Simulation summary

GGA-PBE gives Bi2PdPtSc2 (R3m, No. 160) a mean atomic volume of 23.4 Å³ per atom. PET-OMat-S (machine-learned potential) gives Al4AsGa4N7 (Pm, No. 6) (-1.6% uniaxial strain along [100]) a mean atomic volume of 12.3 Å³ per atom. GGA-PBEsol predicts that Ca4NbScSe8 (C2/m, No. 12) has a mean atomic volume of 26.3 Å³ per atom. PET-OMat-S+D3(BJ) (machine-learned potential) predicts that MoSSe (C2/m, No. 12) (+2% biaxial strain in the (100) plane) has a mean atomic volume of 19.2 Å³ per atom. PBE+D3(BJ) predicts that zinc-blende AgI (started as zinc blende) has a mean atomic volume of 34.3 Å³ per atom. As measured, it has a volume of 34.31 Å³/atom (diffraction). GGA-PBEsol predicts that Hf3PbSe8 (Cmmm, No. 65) (-0.75% uniaxial strain along [010]) has a mean atomic volume of 26.6 Å³ per atom. GGA-PBEsol gives Hf2LaO7Y (Imma, No. 74) (+1% biaxial strain in the (100) plane) a mean atomic volume of 13.5 Å³ per atom. PET-OMAD-S (machine-learned potential) gives InGaO3 (R32) (-1.5% biaxial strain in the (10-10) plane) a mean atomic volume of 11.0 Å³ per atom. When unstrained InGaO3 (P63/mmc) is measured, the volume is 11.42 Å³/atom (diffraction). PET-OMat-S (machine-learned potential) gives Mo2N5Ti2V (I4mm, No. 107) a mean atomic volume of 9.7 Å³ per atom. WC gives TaVO5 (Pmn21) (-0.8% biaxial strain in the (010) plane) a mean atomic volume of 12.8 Å³ per atom. In experiments on unstrained TaVO5 (Pnma), the volume is 16.19 Å³/atom (diffraction). r²SCAN predicts that HfZr3O8 (I-42m) has a mean atomic volume of 11.2 Å³ per atom. GGA-PBEsol gives ordered Ga0.8Al0.2Sb (I-4, No. 82) a mean atomic volume of 28.7 Å³ per atom.